PBEsol run on TiHfSi (space group P63/mmc), +2.4% biaxial strain in the (0001) plane, other dimensions held finished: calculated band gap = 0.00 eV
PBE run on TlInSSe (space group P4/mmm), at 2 GPa finished: a-axis length = 4.113 angstrom, c lattice constant = 5.776 angstrom, ρ = 7.313 g cm⁻³, average nearest-neighbor distance = 2.888 angstrom, minimum first-shell distance around Tl = 2.888 angstrom, distance from Tl to its farthest first-shell neighbor = 2.908 angstrom
PET-MAD-S 1.6 (machine-learned potential) run on cubic perovskite BaTiO₃, +1% uniaxial strain along [110] finished: cell volume per atom = 12.8 Å^3/atom [expt.: unstrained BaTiO3 (Pm-3m): volume = 12.87 Å³/atom (diffraction)]
LDA run on Ca₂TaSnO₆ (space group P4/mmm, no. 123) finished: formation energy per atom = -2.76 eV/atom
PBEsol run on MnCoPtNi (space group Imma, no. 74), -1% biaxial strain in the (001) plane finished: cell volume per atom = 12.0 Å^3/atom
r²SCAN run on TiCrCSi (space group R3m, no. 160) finished: ρ = 4.902 g cm⁻³, average nearest-neighbor distance = 2.148 angstrom, a-axis length = 2.962 angstrom, c lattice constant = 18.73 angstrom, average of the 3 shortest interatomic distances from the Cr site = 1.976 angstrom
PBE run on alpha-HAlO₂ finished: GH = 110.1 GPa, E_VRH = 262.3 GPa, polycrystalline Poisson's ratio ν (Hill average) = 0.192, aggregate compressional wave velocity VP = 9.376 km/s, shear sound speed (polycrystalline) = 5.792 km/s [expt.: shear modulus = 117.2 GPa (by Brillouin spectroscopy, on a single crystal); HAlO2 (Pmn21): longitudinal speed of sound = 10.04 km/s (single crystal, 295 K, Brillouin scattering), transverse speed of sound = 6.41 km/s (single crystal, 295 K, Brillouin scattering)]
PBEsol run on Sb₂AlFeO₆ (space group Pmm2, no. 25) (remark: not the ground state) finished: ρ = 5.803 g cm⁻³, average nearest-neighbor distance = 1.911 angstrom, a-axis length = 3.604 angstrom, b lattice parameter = 7.191 angstrom, c lattice constant = 4.663 angstrom, average of the 5 shortest interatomic distances from the Al site = 1.863 angstrom
optB88-vdW run on CuSnO₂ (space group P4mm, no. 99), +1% biaxial strain in the (001) plane finished: density of states within about 0.2 eV of the Fermi energy = 0.383 states/eV per atom, mean Fermi velocity ⟨vF⟩ = 3.526 10⁵ m/s
PBEsol run on wurtzite CdSe (space group P6₃mc, no. 186) (remark: without LO-TO splitting) finished: ω_max(Γ) = 186 1/cm
PBEsol run on 4H-SiC, -1.6% biaxial strain in the (11-20) plane finished: a-axis length = 3.051 angstrom, c lattice constant = 9.933 angstrom, ρ = 3.288 g cm⁻³, average nearest-neighbor distance = 1.867 angstrom, minimum first-shell distance around Si = 1.866 angstrom, distance from Si to its farthest first-shell neighbor = 1.880 angstrom [expt.: unstrained SiC (4-layer polytype, P63mc): density = 3.21 g/cm³ (ceramic, sintered, mixed 4H/6H, powder with 0.6 wt% O); unstrained SiC (4H, P63mc): a = 3.073, c = 10.05 Å]
r²SCAN run on CsCl-type GdAg (space group Pm3̄m, no. 221) finished: ρ = 9.056 g cm⁻³, average nearest-neighbor distance = 3.161 angstrom, a-axis length = 3.650 angstrom, average of the 8 shortest interatomic distances from the Gd site = 3.161 angstrom [expt.: a = 3.649 Å (CsCl type, 298 K)]
PBE run on Ge₂Pb₃C₃Sn₂ (space group P3m1, no. 156) finished: density of states within about 0.2 eV of the Fermi energy = 0.467 states/eV per atom
r2SCAN+D3(BJ) run on TaWS₂Se₂ (space group P3m1, no. 156) finished: a-axis length = 3.307 angstrom, c lattice constant = 25.31 angstrom, ρ = 8.130 g cm⁻³, average nearest-neighbor distance = 2.489 angstrom, minimum first-shell distance around Se = 2.539 angstrom, distance from Se to its farthest first-shell neighbor = 2.576 angstrom
rVV10 run on CdSn₅O₆ (space group Pm, no. 6) (remark: doubtful) finished: average electron effective mass = 0.68 m₀
PET-OMat-S (machine-learned potential) run on rutile TiO₂ (remark: without LO-TO splitting) finished: ω_max(Γ) = 769 1/cm [expt.: highest zone-centre phonon = 826 cm⁻¹ (rutile, Raman)]